DFT results

1. CsRbFCl (P4mm): PBE formation energy per atom -2.27 eV per atom
2. Ti$_5$HfN$_6$ (P-1): PBE (remark: doubtful: it relaxed to a cell whose proportions differ from the given one's by over 8%) Debye temperature from elastic wave velocities 773.5 K
3. SrCaTiSnO6 (Pmm2): MACE-MPA-0 (machine-learned potential) average volume per atom 13.1 Å^3/atom
4. Ga$_3$PSb$_2$ (I4/mmm): PBE near-Fermi-level density of states (DOS, window half-width ≈ 0.2 eV) 0.480 states/eV per atom
5. AlB$_2$N$_3$ (C2/m): r2SCAN+rVV10 a 13.72 Å, b-axis length 2.661 Å, c lattice constant 8.119 Å, crystal density 2.439 g/cm^3, average distance from each atom to its closest neighbor 1.487 Å, lattice parameter β (conventional cell) 123.6 deg
6. ZnSn$_2$CuO$_4$ (I4mm): PBE+D3(BJ) average volume per atom 16.2 Å^3/atom
7. TaHfVC$_3$ (P-3m1): PBE formation energy per atom -0.67 eV per atom
8. LuIn3 (Pm-3m): PW91 average volume per atom 24.5 Å^3/atom [measured: volume 23.59 Å³/atom (diffraction)]
9. GaTaCl8 (P2): PET-OMat-S+D3(BJ) (machine-learned potential) incompressibility 7 GPa
10. α-germanium monosulfide: GW (G0W0@PBE) calculated bandgap energy 1.41 eV [measured: band gap 1.59 eV (single crystal, room-temperature absorption)]
11. Al$_2$InSb$_3$ (P3m1), at 4.5 GPa: MACE-MPA-0+D3(BJ) (machine-learned potential) (remark: without LO-TO splitting) maximum zone-center phonon frequency (no LO-TO splitting) 334 cm^-1
12. YGdTe$_2$ (P-6m2), -1.2% biaxial strain in the (11-20) plane: PBEsol strain perpendicular to the (11-20) plane 1.127 %
13. Ge$_3$Si$_3$N$_8$ (Imm2), +2.25% uniaxial strain along [100]: PBE+D3(BJ) (remark: doubtful) hole effective mass m$_h$* harmonically averaged over directions 0.775 m_0
14. Zn$_2$Pb$_2$S$_3$Te (P3m1): PET-OMat-S (machine-learned potential) average volume per atom 29.0 Å^3/atom
15. Hf$_8$C$_5$ (R-3m), +1% biaxial strain in the (0001) plane: r2SCAN average volume per atom 15.4 Å^3/atom
16. AgPtNb$_3$W$_3$ (Pmmm): PET-MAD-S 1.6 (machine-learned potential) incompressibility 211 GPa
17. Be5S4Se (I-4m2): LDA (remark: doubtful) electron effective mass 0.35 m_0
18. GeSn$_2$N$_4$ (Pm): PET-OMat-S (machine-learned potential) (remark: without LO-TO splitting) maximum zone-center phonon frequency (no LO-TO splitting) 798 cm^-1
19. Hg$_3$Sr$_3$As$_2$P (P-6): r2SCAN (remark: doubtful: it includes the strain energy of another functional's geometry) formation energy per atom -0.75 eV per atom
20. HgInAsS$_3$ (Cc): PBE crystal density 5.069 g/cm^3, average distance from each atom to its closest neighbor 2.430 Å, a 7.053 Å, average distance from the In site to its 4 nearest neighbors 3.090 Å
21. Cd2SeTe (P-4m2): r2SCAN aggregate shear-wave velocity V$_S$ 1.612 km s⁻¹, Debye temperature from elastic wave velocities 170.1 K
22. rhombohedral In$_{2}$GaAlO$_{6}$ (R3, no. 146), +1.5% (10$\bar{1}$0) biaxial strain: HSE03 calculated minimum direct band gap 3.560 eV
23. Au$_3$AsS$_3$ (R3c): PET-MAD-S 1.6 (machine-learned potential) (remark: without LO-TO splitting) maximum zone-center phonon frequency (no LO-TO splitting) 366 cm^-1
24. CrMo$_5$Ti$_2$N$_8$ (P3m1), +2% biaxial strain in the (0001) plane: PBE near-Fermi-level density of states (DOS, window half-width ≈ 0.4 eV) 0.571 states/eV per atom, strain energy 14.03 meV atom⁻¹, average in-plane normal stress (+ tensile, − compressive) 11.17 GPa